DFT (PBEsol) gives AlScTa2O8 (#3) a lattice constant a of 4.655 Å, a lattice constant b of 5.585 Å, a lattice constant c of 4.998 Å, a density of 7.179 g/cm³, a mean distance to the nearest neighbour of 1.929 Å and a β of the conventional cell of 90.06 °. HSE06@PBE predicts that GeSiO4 (#109) (uniaxially strained by +1% along [110]) has a computed band gap of 4.97 eV. r2SCAN meta-GGA predicts that Ni2PtCuAl2 (#115) (at 20 GPa) has a volume of 13.5 Å³ per atom. Experiment gives unstrained NaSbO3 (R-3) a volume of 12.92 Å³/atom (diffraction). PET-OMAD-S (machine-learned potential) gives brizziite (NaSbO3) ((0001) biaxial strain, ε = +2.4%) a volume of 13.7 Å³ per atom. SevenNet-0 (machine-learned potential) gives Li2FeNiO4 (#119) ((110) biaxial strain, ε = -1.6%) a volume of 8.8 Å³ per atom. PET-MAD-S 1.6 (machine-learned potential) predicts that vacancy-ordered double perovskite K2SnBr6 (#225) ((110) biaxial strain, ε = -0.5%) has a volume of 32.8 Å³ per atom. DFT (PBE) gives a free-standing 2D crystal of CaH4ZnO4 (under an in-plane biaxial strain of +0.5%) an energy relative to the unstrained cell of 0.066 meV/atom and a mean in-plane stress, positive in tension of 0.341 N/m. HSE06@PBE gives a free-standing 2D crystal of MoSe2 an electron affinity of 3.48 eV. DFT (PBE) predicts that LaLuO3 (#156) has a hole mass (harmonic mean over directions) of 1.154 m_e. DFT (PBE) gives GeSi2O6 (#5) a volume of 13.7 Å³ per atom. DFT (PBEsol) predicts that Co5Ag6Au (#156) (remark: doubtful: it includes the strain energy of another functional's geometry) has an energy of formation of 0.34 eV per atom. Experiment gives GeO2 (P42/mnm) a band gap of 4.6 eV (rutile, single crystal, spectroscopic ellipsometry). GW (G0W0@LDA) predicts that tetragonal GeO2 has a computed smallest direct gap of 3.722 eV.